[LDA] rhombohedral MoSn3S8 (R-3m, No. 166), Br on the S site (Br_S) (next to 3 Sn), 6.25% Br (remark: doubtful): near-Fermi-level density of states (DOS, window half-width ≈ 0.4 eV) = 0.364 states/eV per atom
[GGA-PBE] (001)-oriented Mo surface, 6.3 Å film: workfunction = 3.84 eV [measured: work function = 4.53 eV (bcc, single crystal, (001) face)]
[GGA-PBE] orthorhombic Hf3TiO8 (Fmm2, No. 42), neutral missing O atom (v_O) (4-fold site), 24-atom cell, from the pure elements: defect formation energy = 5.66 eV
[HSE03] hexagonal In2GaN3 (P6_3mc, No. 186), C on the N site (C_N) (next to 1 Ga and 3 In), 16.7% C (remark: doubtful): net magnetic moment of the simulation cell (spin only) = 0.121 Bohr magnetons, maximum atom-resolved spin moment = 0.064 Bohr magnetons
[GGA-PBEsol] Ti2SiGe (P-6m2): volume per atom = 16.9 A^3/atom
[PBEsol+U] orthorhombic Hf2ZrTiO8 (Pmm2, No. 25), N on the O site (N_O) (site 6 of 8), 6.25% N: net magnetic moment of the simulation cell (spin only) = 1 Bohr magnetons, maximum atom-resolved spin moment = 0.778 Bohr magnetons
[GGA-PBEsol] rhombohedral Ga4AlN4P (R3m, No. 160): a = 3.269 Å, lattice constant c = 41.22 Å
[GGA-PBEsol] orthorhombic VWGe2Si2 (Cmmm, No. 65): near-Fermi-level density of states (DOS, window half-width ≈ 0.2 eV) = 0.355 states/eV per atom
[GGA-PBE] double perovskite Ba2ScNbO6: calculated widest DOS gap near the Fermi level EF = 2.728 eV, calculated occupied-unoccupied gap = 2.728 eV
[LDA] HfTa2C3 (P-3m1), neutral C vacancy (next to 6 Ta), 24-atom cell: near-Fermi-level density of states (DOS, window half-width ≈ 0.4 eV) = 0.288 states/eV per atom
[r²SCAN] AlSb (F-43m), (110) surface, 13.1 Å film: E_vac − E_CBM = 4.13 eV [measured: electron affinity = 3.6 eV (single crystal, (110) face, 300 K)]
[GGA-PBEsol] hexagonal SrAs (P-62m, No. 189): calculated bandgap = 0.00 eV
[TPSS] Hf6ZrInN8 (Fm-3m): calculated bandgap = 0.00 eV
[SevenNet-l3i5 (machine-learned potential)] Ti3SnSe8, neutral missing Se atom (v_Se) (next to 3 Ti) in a sheet, 36-atom cell, from the pure elements: defect formation energy = 0.62 eV
[MACE-MPA-0 (machine-learned potential)] hexagonal NdMn6SiGe5 (P-6m2, No. 187): bulk elastic modulus = 110 GPa
[GGA-PBEsol] Ta4NbC5, (100) thin film, about 9 Å thick ({211} on the underlying cubic axes), with Ti for the outermost Ta: near-Fermi-level density of states (DOS, window half-width ≈ 0.2 eV) = 0.384 states/eV per atom, spin polarisation in the vicinity of the Fermi level = -9.22 %, maximum atom-resolved spin moment = 0.352 Bohr magnetons
[PBE+D3(BJ)] InGaAlAs3 (P3m1), (11-20) surface, 8.2 Å film (remark: doubtful: it includes the strain energy of another functional's geometry): surface formation energy = 0.74 J/m^2
[LDA] (010)-oriented monoclinic NiCu3 surface (C2/m, No. 12), 6.3 Å film (remark: doubtful): near-Fermi-level density of states (DOS, window half-width ≈ 0.2 eV) = 0.544 states/eV per atom
[r²SCAN+D3(BJ)] (101)-oriented ThCr2Si2-type BaZn2As2 surface, 11.7 Å film: E_vac − E_CBM = 3.96 eV
[GGA-PBEsol] (001)-oriented monoclinic InGaO3 surface, 11.8 Å film: surface formation energy = 1.43 J/m^2
[GGA-PBEsol] (101)-oriented tetragonal Cu2GeSe4 surface (I-42m, No. 121), 14.3 Å film: surface formation energy = 0.36 J/m^2
[LDA] monoclinic MgZnCdO3 (Cm, No. 8): average distance d_avg from Zn to the 4 nearest atoms = 1.959 Å, average distance d_avg from Cd to the 4 nearest atoms = 2.171 Å
[r²SCAN] B19 TiPt, neutral missing Ti atom (v_Ti), 32-atom cell: near-Fermi-level density of states (DOS, window half-width ≈ 0.4 eV) = 0.893 states/eV per atom
[GGA-PBE] rock-salt ZnO (Fm-3m): volume per atom = 10.1 A^3/atom [measured: ZnO (P63mc): volume = 11.90 Å³/atom (298 K, diffraction)]
[PBE+D3(BJ)] Pt2SSe3 (P2/m), sheet, 2 layers (remark: doubtful): near-Fermi-level density of states (DOS, window half-width ≈ 0.2 eV) = 0.143 states/eV per atom
[GGA-PBEsol] (100)-oriented orthorhombic CoFe surface (Cmmm, No. 65), 7.0 Å film: surface formation energy = 2.91 J/m^2
[GGA-PBE] gray As, neutral H at an interstitial site (H_i), 32-atom cell, from the pure elements: defect formation energy = 1.02 eV
[r²SCAN] orthorhombic YSc2N3 (Cmcm, No. 63): a = 4.659 Å, unit cell dimension b = 13.87 Å, lattice constant c = 4.658 Å, ρ = 4.872 g cm⁻³, average nearest-neighbor distance = 2.244 Å, closest atom–atom distance = 2.196 Å
[GGA-PBEsol] In2NP (R3m), (11-20) surface, 7.6 Å film: calculated bandgap = 0.60 eV
[rev-vdW-DF2] ZrNCl (R-3m), sheet, 2 layers: ionisation energy = 6.79 eV
[GGA-PBEsol] rhombohedral Ga3Al4P7 (R3m, No. 160), Pb on the Ga site (Pb_Ga) (site 3 of 3), 1 in 9 (remark: doubtful): net magnetic moment of the simulation cell (spin only) = 0.249 Bohr magnetons, maximum atom-resolved spin moment = 0.026 Bohr magnetons
[r²SCAN+rVV10] hcp Mg (P6_3/mmc, No. 194), neutral Mg vacancy (v_Mg), 36-atom cell, from the pure elements (remark: doubtful: it includes the strain energy of another functional's geometry): defect formation energy = 1.02 eV [measured: Mg (hcp, P63/mmc): vacancy formation energy = 0.81 eV]